Calculated properties

## BiZnFr, slab model of the (11-20) surface, t ≈ 9 Å, outermost Bi atoms replaced with P
HSE06 results
theoretical min. direct gap: 1.514 eV

## Ga4AlN3P2 (space group C2), (100) surface, 15.4 Å film
r²SCAN results
theoretical min. direct gap: 0.807 eV

## HgCd4STe4 (space group R3m, rhombohedral), (11-20) surface plane, thickness t = 4.5 Å
HSE06 results
theoretical min. direct gap: 2.587 eV

## KAsF6 (space group R-3m), (11-20) surface, 7.5 Å film
GGA-PBEsol results
theoretical min. direct gap: 5.566 eV

## BiSrO2Cl (space group P21/m, monoclinic), (010) surface plane, thickness t = 8.4 Å
HSEsol results
theoretical min. direct gap: 4.369 eV
experiment: bulk BiSrO2Cl (Cmcm): band gap 3.5 eV (powder)

## Pb3S2Se (space group Immm, orthorhombic), (100) surface plane, thickness t = 4.2 Å
HSE06 results
theoretical min. direct gap: 2.462 eV

## TlLaI (space group P-3m1, trigonal)
EV93 results
theoretical min. direct gap: 0.843 eV

## SnZrSe4 (space group P21/m, monoclinic)
HSE12s results
theoretical min. direct gap: 1.614 eV

## Ga2In2N3As (space group P3m1, trigonal), (11-20) surface plane, thickness t = 3.5 Å
GGA-PBEsol results
theoretical min. direct gap: 1.719 eV

## CdO (space group P63/mmc, hexagonal), (0001) surface plane, thickness t = 9.5 Å
WC results
theoretical min. direct gap: 0.336 eV
experiment: CdO (Fm-3m): smallest direct gap 2.22 eV (polycrystal, optical, degenerate n-type, annealed at 800 C, Burstein shifted, photocurrent spectroscopy)

## Ga4BAs4Sb (space group R3m, rhombohedral), (11-20) surface plane, thickness t = 3.9 Å
HISS results
theoretical min. direct gap: 2.442 eV

## scheelite-type VScO4 (space group I41/a, tetragonal), (001) surface plane, thickness t = 7.9 Å
HSE06 results
theoretical min. direct gap: 4.141 eV
experiment: bulk VScO4 (I41/amd): optical gap 3.49 eV (77 K, lowest band of the luminescence excitation spectrum)